DFT results

Formula & Space group & System & Theory & Remark & Result & measured \\
\hline
AsHRb2Sn & P21/m, No. 11 & - & GW (G₀W₀@r2SCAN) & - & calculated band gap 1.50 eV & - \\
Ca3LaRh4Sn8 & Cm, No. 8 & - & GGA-PBEsol & - & mean atomic volume 22.0 Å³/atom & - \\
Ti2RhNiAg2Al2 & P4mm & - & rev-vdW-DF2 & doubtful: it includes the strain energy of another functional's geometry & energy relative to the ordered P-4m2 structure 60.63 meV atom⁻¹ & - \\
Hf2Se4Te2Zr & Cm, No. 8 & - & r2SCAN+D3(BJ) & - & theoretical density 6.893 g/cm3; ⟨dNN⟩ 2.707 Å; lattice parameter a 19.90 Å; lattice parameter b 3.831 Å; cell parameter along the c axis 6.441 Å; lattice parameter β (conventional cell) 90.24 ° & - \\
Co3Si5W & I-4m2, No. 119 & - & PET-OMat-S (machine-learned potential) & - & modulus of rigidity (Hill average) 72.68 GPa; modulus of elasticity (Hill average) 191.5 GPa; C11 288.6 GPa; C12 104.3 GPa; C13 131.5 GPa; C33 260.9 GPa & - \\
AuPd2Te6 & P-31m, No. 162 & (0001)-plane biaxial strain: +2.4% & PET-OMAD-S (machine-learned potential) & - & elastic strain energy 8.286 meV atom⁻¹; mean in-plane stress σ∥ (positive = tensile) 2.251 GPa & - \\
Cd2FePt3 & P4/mmm, No. 123 & - & GGA-PBEsol & - & ΔHf -0.27 eV per atom & - \\
CdPbSTe & R3m, No. 160 & - & MACE-MPA-0 (machine-learned potential) & - & mean atomic volume 28.0 Å³/atom & - \\
BiS & P-3m1 & - & r2SCAN+D3(BJ) & - & lattice parameter a 4.093 Å; cell parameter along the c axis 22.79 Å; theoretical density 7.263 g/cm3; ⟨dNN⟩ 2.821 Å; shortest center-to-vertex distance in the Bi coordination polyhedron 2.732 Å; longest center-to-vertex distance in the Bi coordination polyhedron 2.997 Å & BiS (phase not stated): density 7.7 g/cm³ \\
SnTe3 & Cmcm, No. 63 & - & r²SCAN & doubtful: it includes the strain energy of another functional's geometry & ΔE (vs. P4/nmm phase) 14.81 meV atom⁻¹ & - \\
Ag2Se3Sn & Cmc21, No. 36 & (001)-plane biaxial strain: -3% & r²SCAN & doubtful: the gap is so narrow that the bands may be crossed or inverted & calculated lowest direct bandgap 0.118 eV & - \\
CN4NbV4 & R3m, No. 160 & - & GGA-PBEsol & - & ΔHf -1.05 eV per atom & - \\
C6H2B2Cl2O4 & P-1, No. 2 & under an applied pressure of 1 GPa & rVV10 & doubtful & hole effective mass (harmonic mean over directions) 1.605 m₀ & - \\
In2MgO4 & Cmce, No. 64 & - & r²SCAN & - & mean atomic volume 12.2 Å³/atom & - \\
Ag3In3Ni4 & P2/m, No. 10 & - & HISS & - & calculated band gap 0.00 eV & - \\
Ge4Ir3Zr & Pm, No. 6 & - & MACE-MPA-0 (machine-learned potential) & - & ΔHf -0.40 eV per atom & - \\
Ag2ZnSnSeTe3 & Cm & - & PBEsol+D3(BJ) & - & calculated band gap 0.00 eV & - \\
CGeZr2 MAX phase & - & - & MACE-MPA-0 (machine-learned potential) & - & K0 152 GPa & - \\
AgCl6Cs2Rh & Fm-3m, No. 225 & - & PET-OMAD-S (machine-learned potential) & - & ΔHf -1.22 eV per atom & - \\
Pb3Se3TeZn & Pmm2, No. 25 & - & mTASK & - & calculated band gap 1.56 eV & - \\
Sc2Ga4AlInO12 & C2 & -1% uniaxial strain along [100] & HSE & - & calculated lowest direct bandgap 4.576 eV & - \\
CMn6N2 & P-31m, No. 162 & - & r²SCAN & - & average DOS within approximately ±0.2 eV of the Fermi level 0.528 states/eV per atom; spin polarisation of the electronic states near the Fermi level -17.97 %; maximum local spin moment 2.539 μ_B & - \\
NiPd4RuSi3 & Amm2, No. 38 & - & HISS & - & mean atomic volume 13.2 Å³/atom & - \\
C6H4BCl3N2Se & C2/m & at 3 GPa & HSE06+D3(BJ) & - & calculated lowest direct bandgap 2.171 eV & - \\
K4Pt2Te3Se & Cm & +0.8% biaxial strain in the (100) plane & r²SCAN & doubtful & conduction-band effective mass 0.42 m₀ & - \\
S6Sn2Ta & R-3, No. 148 & [11-20], [0001] shear strain component = +1.5% & LDA & - & calculated band gap 0.00 eV & - \\
bcc Si & - & - & GFN1-xTB (tight binding) & - & mean atomic volume 16.8 Å³/atom & Si (Fd-3m): volume 20.02 Å³/atom (diffraction) \\
C4Ge5Si7 & Pm, No. 6 & - & r²SCAN & - & shortest center-to-vertex distance in the Ge coordination polyhedron 2.010 Å; longest center-to-vertex distance in the Ge coordination polyhedron 2.391 Å & - \\
C52H32N6 & P-1, No. 2 & under an applied pressure of 1 GPa & HSE06+D3(BJ) & doubtful: the cell isn't fully relaxed; without LO-TO splitting & maximum zone-center phonon frequency (no LO-TO splitting) 3276 cm⁻¹ & - \\
Al5AuMoTa & Pmm2, No. 25 & (100)-plane biaxial strain: +1% & GGA-PBEsol & - & average DOS within approximately ±0.2 eV of the Fermi level 0.298 states/eV per atom; elastic strain energy 2.038 meV atom⁻¹; mean in-plane stress σ∥ (positive = tensile) 2.079 GPa & - \\
Co4In3Ni3 & P3m1 & on the lattice of Co4Pd3Ni3 & GGA-PBEsol & - & net magnetization 0.72 Bohr magnetons per atom & - \\
O8SnSr4W & P4/mmm, No. 123 & uniaxial strain ε = +4.5% along [100] & GGA-PBEsol & - & mean atomic volume 14.7 Å³/atom & - \\